Calculated properties

1. SrPd5Bi2 (Immm): optB86b-vdW (remark: doubtful: it includes the strain energy of another functional's geometry) enthalpy of formation -0.4 eV/atom
2. GaAlPSb (No. 115), Si(P) defect (next to 4 Al), 1 in every 8 substituted: hybrid DFT (HSE06) calculated width of the largest electronic gap close to E_F 1.004 eV, calculated HOMO-LUMO energy gap ΔE_HL 0.000 eV
3. YInI6, freestanding sheet: DFT (r2SCAN) electron affinity (EA) 4.6 eV
4. Ti2Nb2C3N (R-3m): DFT (PBEsol) enthalpy of formation -1.0 eV/atom
5. (11-20) IrCo2 surface (No. 187), 6.5 Å slab: hybrid DFT (HSE06) (remark: not the ground state; doubtful: it includes the strain energy of another functional's geometry) surface energy per unit area 2.1 J/m²
6. (110) NbVMo2 surface (No. 225), 6.6 Å slab: DFT (r2SCAN) surface energy per unit area 2.9 J/m²
7. SrPd2P4 (No. 139): DFT-LDA (remark: doubtful: it includes the strain energy of another functional's geometry) enthalpy of formation -0.7 eV/atom
8. Ti3Cu2In3 (No. 189): optB86b-vdW total magnetic moment per atom 0.1 μ_B/atom
9. Cd3SSeTe (Imm2), (100) surface, 8.7 Å film: HSE06@PBE calculated bandgap energy 1.9 eV
10. (010) α-Li2IrO3 surface (No. 12), 8.4 Å slab: r²SCAN+rVV10 surface energy per unit area 2.9 J/m²
11. In2NAs (No. 1), neutral F(i) defect, vs. pure elements, 24 atoms/cell: r²SCAN+D4 energy of formation -2.7 eV
12. orthorhombic Ba2In2O5, Ga(In) defect (6-fold site), 1 in every 8 substituted: hybrid DFT (HSE06) (remark: doubtful: the cell isn't fully relaxed) calculated width of the largest electronic gap close to E_F 2.376 eV, calculated HOMO-LUMO energy gap ΔE_HL 2.376 eV; vs lab value: Ba2In2O5 (Ima2): optical gap 2.94 eV (at an unstated temperature, by diffuse reflectance spectroscopy, on a polycrystal)